First-principles data

At the rev-vdW-DF2 level, a nanosheet of BrCuTe (space group Fddd, no. 70) (2 layers) shows a calculated minimum vertical band gap of 0.984 eV. Experiment gives bulk BrCuTe (I41/amd) an optical gap of 1.4 eV (single crystal, 298 K, spectral reflectance).
At the r²SCAN+rVV10 level, a nanosheet of α-germanium selenide (space group Pnma, no. 62) (2 layers) shows a calculated minimum vertical band gap of 1.165 eV. Measurements on GeSe (Pnma) find a smallest direct gap of 1.52 eV (nanostructure, 4 layers, diffuse reflectance).
According to HSE06, HfS4Zr (space group C2/m, no. 12) has a calculated minimum vertical band gap of 1.751 eV.
At the PBEsol level, a (001) slab of theta-alumina (5.5 Å film) shows a calculated minimum vertical band gap of 3.058 eV. Experimentally, bulk Al2O3 (hR10, R-3c) has a band gap of 8.7 eV (ceramic, >99% purity).
According to r²SCAN, O4SiSn (space group Pmn21, no. 31) has a calculated minimum vertical band gap of 2.731 eV.
According to PBEsol, MoSe4W (space group Pmma, no. 51) has a calculated minimum vertical band gap of 1.023 eV. Measurements on MoSe4W (alloy, P63/mmc) find a smallest direct gap of 1.6 eV (80 K, reflectance).
At the PBE+D3 level, a (100) slab of Hg2MgTe3 (space group I-4m2, no. 119) (4.6 Å film) shows a calculated minimum vertical band gap of 1.878 eV.
At the HSE06@PBE level, HfSnO4 (space group Cmmm) shows a calculated minimum vertical band gap of 4.179 eV.
According to PBE+D3(BJ), a (11-20) slab of CGe2K2S (space group P3m1, no. 156) (3.5 Å film) (remark: doubtful: the gap is so narrow that the bands may be crossed or inverted) has a calculated minimum vertical band gap of 0.022 eV.
At the PBE+D3(BJ) level, a nanosheet of Ga2SSe (space group P3m1, no. 156) (4 layers) shows a calculated minimum vertical band gap of 1.415 eV.
At the rSCAN level, a nanosheet of SeTeZr (space group R3m, no. 160) (2 layers) shows a calculated minimum vertical band gap of 0.846 eV.
According to PBE, a (11-20) slab of 2H-GeSi (9.9 Å film, hydrogen-capped) has a calculated minimum vertical band gap of 1.698 eV.
According to HSE06@PBE, the (110) surface of LiInO2 (space group I41/amd) (7.7 Å film) has a calculated minimum vertical band gap of 2.950 eV.
At the HSEsol level, the (111) surface of diamond cubic Si (space group Fd-3m) (6.3 Å film, hydrogen-capped) shows a calculated minimum vertical band gap of 2.703 eV. When bulk Si (Fd-3m) is measured, the smallest direct gap is 3.4 eV (298 K, at Γ).
At the PBEsol level, a (11-20) slab of GaInN2 (space group P3m1, no. 156) (6.7 Å film) shows a calculated minimum vertical band gap of 0.964 eV. When In0.5Ga0.5N (alloy, wurtzite, P63mc) is measured, the band gap is 1.75 eV (film, 295 K, optical absorption).
At the PBE+D3(BJ) level, a sheet of AlCl3 (space group C2/m) (3 layers) shows a calculated minimum vertical band gap of 5.301 eV.
According to HSE03, a (110) slab of PbSe5Sn4 (space group I4/mmm, no. 139) (12.0 Å film) has a calculated minimum vertical band gap of 0.914 eV.
According to LDA, a nanosheet of bismuth telluride (space group R-3m, no. 166) (1 layer) has a calculated minimum vertical band gap of 1.198 eV. Experimentally, bulk Bi2Te3 (R-3m) has a smallest direct gap of 0.18 eV.
At the HSE06@PBE level, a (100) slab of GeO4Si (space group Cmmm, no. 65) (9.1 Å film) shows a calculated minimum vertical band gap of 4.591 eV.
At the r²SCAN level, a (11-20) slab of magnesium phosphide (space group P-3m1, no. 164) (10.3 Å film) shows a calculated minimum vertical band gap of 1.311 eV. Experimentally, bulk Mg3P2 (Ia-3) has a band gap of 1.6 eV (approximate value).
At the PBEsol level, the (100) surface of LaBiOSe2 (space group P4/nmm) (8.2 Å film) shows a calculated minimum vertical band gap of 0.731 eV.
According to HSE06+D3(BJ), a (11-20) slab of Al2GaIn2P5 (space group R3m, no. 160) (8.0 Å film) has a calculated minimum vertical band gap of 2.396 eV.
At the HSE06@PBE level, rocksalt sodium bromide (space group Fm-3m, no. 225) shows a calculated minimum vertical band gap of 5.338 eV. Experiment gives it a band gap of 7.5 eV (NaCl structure, approximate value).
According to HSE06, a (010) slab of cadmium metavanadate (space group C2/m, no. 12) (5.4 Å film) has a calculated minimum vertical band gap of 4.232 eV.
At the HSE06@PBE level, a (11-20) slab of CdPbSSe (space group R3m, no. 160) (4.1 Å film) shows a calculated minimum vertical band gap of 3.034 eV.
According to PBEsol, a (10-11) slab of alpha-gallium oxide (6.2 Å film) has a calculated minimum vertical band gap of 2.791 eV. Experiment gives bulk Ga2O3 (corundum, R-3c) a smallest direct gap of 5.32 eV.
According to PBE0@PBE, a nanosheet of Ge2SSe (space group Pmc21, no. 26) (1 layer) has a calculated minimum vertical band gap of 2.584 eV. In experiments on bulk Ge2SSe (alloy, Pnma), the smallest direct gap is 1.38 eV (polarised absorption and photoreflectance).
According to PBE0, a (001) slab of magnesium metagermanate (space group C2/m, no. 12) (22.9 Å film) has a calculated minimum vertical band gap of 3.792 eV. Measurements on bulk MgGeO3 (Pbca) find an optical gap of 5.68 eV (polycrystal, 295 K, diffuse reflectance).
At the r²SCAN level, a (0001) slab of tin dioxide (space group P3221, no. 154) (10.6 Å film) shows a calculated minimum vertical band gap of 2.224 eV. In the lab, bulk SnO2 (P42/mnm) shows an optical gap of 3.63 eV (powder, diffuse reflectance).
According to PBEsol, the (010) surface of GaAlAs2 (space group Cm) (8.0 Å film) has a calculated minimum vertical band gap of 1.642 eV.
According to PBE, marcasite-type ruthenium ditelluride (space group Pnnm, no. 58) has a calculated minimum vertical band gap of 1.042 eV.
At the r²SCAN level, a (100) slab of gallium niobate (space group I-4m2, no. 119) (3.8 Å film) shows a calculated minimum vertical band gap of 4.580 eV.